Calculated properties

| Crystal | Symmetry | Case | experimental value | Method | Remark | Volume [Å³/atom] |
|---|---|---|---|---|---|---|
| KGaTe2 | I4/mcm, No. 140 | - | - | DFT-PBEsol | - | 30.9 |
| Hf2SnSSe5 | P3m1, No. 156 | ε_[11-20] = +0.8%, uniaxial | - | vdW-DF2 | - | 28.3 |
| CdGaAsS | R3m, No. 160 | - | - | DFT (r2SCAN) | - | 23.9 |
| Sr2MgTeO6 | C2/m, No. 12 | - | - | DFT (r2SCAN) | - | 12.4 |
| ordered Ga0.5Al0.5BAs2 | Amm2, No. 38 | - | - | PET-OMAD-S (machine-learned potential) | - | 17.9 |
| PdAuZn | Cm, No. 8 | - | - | hybrid DFT (HSE06) | - | 15.5 |
| Y3GaN | Pm-3m, No. 221 | - | - | DFT-PBEsol | - | 20.7 |
| Ca3NF3 | P21/m | - | - | DFT-PBEsol | - | 15.0 |
| ScAgSnS3 | Cmc2_1, No. 36 | - | - | hybrid DFT (HSE06) | - | 23.1 |
| BaCa2P2 | P-3m1, No. 164 | ε_[11-20] = -1.5%, uniaxial | - | DFT-PBEsol | - | 29.7 |
| Ba2Cu3AgO4 | C2/m, No. 12 | ε_[010] = -1%, uniaxial | - | DFT (r2SCAN) | - | 16.9 |
| PbCdSnS3 | P3m1 | -1.5% biaxial strain in the (0001) plane | - | HISS | - | 23.2 |
| ordered Mg0.4Hg0.4Zn0.2S | R3m, No. 160 | - | - | DFT (r2SCAN) | - | 23.3 |
| RbLiMgSe2 | I-4m2, No. 119 | - | - | rev-vdW-DF2 | - | 26.0 |
| Ba2SrZr3O9 | P6_3/mmc, No. 194 | - | - | DFT (r2SCAN) | - | 15.2 |
| ordered Mg0.5Hg0.5Te | P-4m2, No. 115 | - | - | BLYP | - | 37.8 |
| Ge2Si7C | R3m, No. 160 | - | - | optB86b-vdW | - | 18.9 |
| SnPb5Te6 | P-31m, No. 162 | - | - | LAK | - | 37.7 |
| VIr2Zn | P4/mmm, No. 123 | -1% biaxial strain parallel to (001) | - | DFT-PBEsol | - | 13.4 |
| RuGa2 | Fddd, No. 70 | at a pressure of 1.5 GPa | - | hybrid DFT (HSE06) | - | 13.8 |
| Na2ThAs2 | P-3m1 | - | - | PET-OMat-S (machine-learned potential) | - | 26.8 |
| ordered In0.6Al0.4Sb0.4As0.6 | R3m, No. 160 | - | - | DFT (r2SCAN) | - | 28.8 |
| CdSnZn2Te4 | I-4, No. 82 | - | - | DFT (LDA) | - | 31.7 |
| CrMo2Ru6Si3 | Immm, No. 71 | - | - | DFT (r2SCAN) | doubtful: it relaxed to a cell whose proportions differ from the given one's by over 8% | 13.4 |
| Cu2HgZrSe2Te2 | Fmm2, No. 42 | -1% biaxial strain parallel to (100) | - | PET-OMat-S (machine-learned potential) | - | 27.6 |
| ScPtAgIn | F-43m | - | - | DFT (r2SCAN) | - | 18.2 |
| RbTaF6 | Fm-3m, No. 225 | ε_[001] = -1%, uniaxial | - | SG4 | - | 26.4 |
| monoclinic AlNbO4 | - | ε_[010] = +1.5%, uniaxial | - | DFT-PBEsol | - | 11.8 |
| CaCuGe | P63/mmc | - | CaCuGe (Pna21): volume 19.46 Å³/atom (diffraction) | DFT (r2SCAN) | doubtful: it relaxed to a cell whose proportions differ from the given one's by over 8% | 20.8 |
| Cu2GeSTe2 | Imm2, No. 44 | ε_[001] = +1.5%, uniaxial | - | DFT-PBEsol | - | 23.3 |
| SrAuSb | P-6m2, No. 187 | - | SrAuSb (P63/mmc): volume 27.40 Å³/atom (diffraction) | MS2 | - | 28.2 |
| HfPdAgAl | F-43m, No. 216 | at a pressure of 20 GPa | - | DFT (LDA) | - | 14.7 |